Computed values

cubic Laves phase LuAl2 (space group No. 227) was studied in r²SCAN, where its electronic density of states near the Fermi level (within about 0.4 eV) equals 0.458 states/eV per atom.
Within GGA-PBE, Hf3TiC4 (space group R-3m) is found to have an electronic density of states near the Fermi level (within about 0.4 eV) of 0.150 states/eV per atom.
Within r²SCAN, BaBiO2Cl (space group No. 63) is found to have an E_form of -2.24 eV/atom.
A neutral H interstitial in Hf3ZrO8 (space group Pmm2) (24-atom cell, from the pure elements) was studied in DFT-LDA (remark: doubtful: it includes the strain energy of another functional's geometry), where its formation enthalpy equals 2.41 eV.
SrHg (110) (space group No. 221) (film 5.7 angstroms in thickness) was studied in GGA-PBE, where its electronic density of states near the Fermi level (within about 0.2 eV) equals 0.773 states/eV per atom.
A two-dimensional structure of W2S3Se (space group No. 8) (2L) was studied in PBE+D3(BJ) (remark: doubtful), where its effective mass of electrons equals 0.49 m₀.
Within PBE+D3(BJ), a two-dimensional structure of BiSbSeTe2 (space group No. 160) (number of layers: 1) is found to have a harmonic mean of the directional hole effective masses of 0.279 m₀.
Within r²SCAN, ZrNi4As2 (001) (space group No. 136) (film 7.4 angstroms in thickness) is found to have an electronic density of states near the Fermi level (within about 0.2 eV) of 0.769 states/eV per atom.
Pb(Ga) (site 1 of 2) in In3Ga2AlP6 (space group No. 156) (1/6 substitution) was studied in r²SCAN (remark: doubtful), where its total spin magnetic moment of the cell equals 0.250 Bohr magnetons and its maximum local spin moment equals 0.031 Bohr magnetons.
Within GGA-PBE, Bi(Zn) in MgZnO2 (space group No. 123) (+3% biaxial strain in the (001) plane, 1/8 doping) is found to have an a-axis length of 3.131 angstrom, a lattice parameter c of 4.366 angstrom, an average nearest-neighbor distance at the 6-coordinate dopant site of 2.336 angstrom and a ΔV_atom/V_atom of 4.409 %.
Na2La2Sb2O (100) (space group No. 44) (film 9.4 angstroms in thickness) was studied in GGA-PBE, where its ionization potential (IP) equals 3.15 eV.
Measurements on the (110) surface of GaP (F-43m) find an electron affinity of 3.45 eV (single crystal, (110) face, cleaved surface, approximate preliminary value, photoemission). Within revPBE, gallium phosphide (110) (film 7.7 angstroms in thickness) is found to have an electron affinity (EA) of 3.94 eV.
Within PET-OMAD-S (machine-learned potential), cesium lithium chromate (110) (space group No. 216) (film 11.6 angstroms in thickness) is found to have a γ_surf of 0.24 J/m².
Within GGA-PBE, ScGaN2 (space group No. 156) is found to have a volume per atom of 13.2 Å3/atom.
SnGeSSe (space group No. 26) was studied in PET-OMat-S (machine-learned potential), where its min. optical phonon freq. at Γ (imag. as negative) equals 27.32 cm^-1.
A two-dimensional structure of chromium thiophosphate (space group No. 12) (number of layers: 1) was studied in DFT-LDA, where its electron affinity (EA) equals 5.23 eV.
A (11-20)-oriented film of CdHgS2 (t_film ≈ 8 Å, surface ∥ parent {110}_cubic, outermost S → Te) was studied in LAK, where its electron affinity (EA) equals 3.95 eV.
Within PBE+rVV10L, In4Al3GaS4Se4 (space group No. 6) (remark: doubtful: it includes the strain energy of another functional's geometry) is found to have a mixing enthalpy with respect to Pm InGaSSe and Pm InAlSSe of -1.816 meV per atom.
A two-dimensional structure of AlIn4GaTe3Se3 was studied in GGA-PBEsol (remark: doubtful), where its ionization potential (IP) equals 5.56 eV.
Ba3Pb7Ge2 (space group No. 12) was studied in DFT-LDA (remark: doubtful: it includes the strain energy of another functional's geometry), where its E_form equals -0.38 eV/atom.
Vac(Nb)⁰ in niobium diselenide (space group No. 194) (Nb-rich limit, 24-atom supercell) was studied in optB86b-vdW (remark: doubtful: it includes the strain energy of another functional's geometry), where its formation enthalpy equals 4.13 eV.
Experiment gives bulk GeS (Pnma) a smallest direct gap of 1.6 eV (single crystal, room-temperature absorption). Within HSE06@PBE, a two-dimensional structure of orthorhombic germanium monosulfide (number of layers: 1) is found to have a calculated minimum direct band gap of 2.482 eV.
Experiment gives SnO2 (P42/mnm) an electron affinity of 4.3 eV. The (110) surface of cassiterite (tin dioxide) (film 13.5 angstroms in thickness) was studied in GGA-PBEsol, where its electron affinity (EA) equals 6.70 eV.
Within GGA-PBE, the (11-20) surface of delafossite LaCuO2 (space group R-3m) (5.8 Å film) is found to have a calculated electronic band gap of 1.73 eV.